Calculated properties

Compound; Symmetry; System; expt.; Method; Remark; Result
BaSrRu4P4; Cmmm; -; -; MACE-MPA-0 (machine-learned potential); -; volume 19.4 Å3/atom
MgZnPbSnS4; #10; -; -; BLYP+D3; -; calculated band gap 0.00 eV
CdZnHg2SeTe3; #8; -; -; Stillinger-Weber (force field); -; volume 30.8 Å3/atom
Sc2CSb; #194; -; -; GGA-PBEsol; without LO-TO splitting; highest-frequency Γ mode without LO–TO splitting 532 cm^-1
Sr2CuO3; Immm; +2% biaxial strain in the (010) plane; unstrained Sr2CuO3 (Immm): volume = 14.54 Å³/atom (diffraction); r²SCAN; -; volume 14.9 Å3/atom
La2CrMoO8; #5; -; -; TM; -; maximum local spin moment 1.669 Bohr magnetons
TlHgFCl2; #11; -; -; rVV10; -; calculated smallest direct gap 2.243 eV
AlLa; Pm-3m; on the lattice of MgLa; unstrained AlLa (Cmcm): band gap = 0 eV (a metal, no gap); GGA-PBEsol; -; calculated band gap 0.00 eV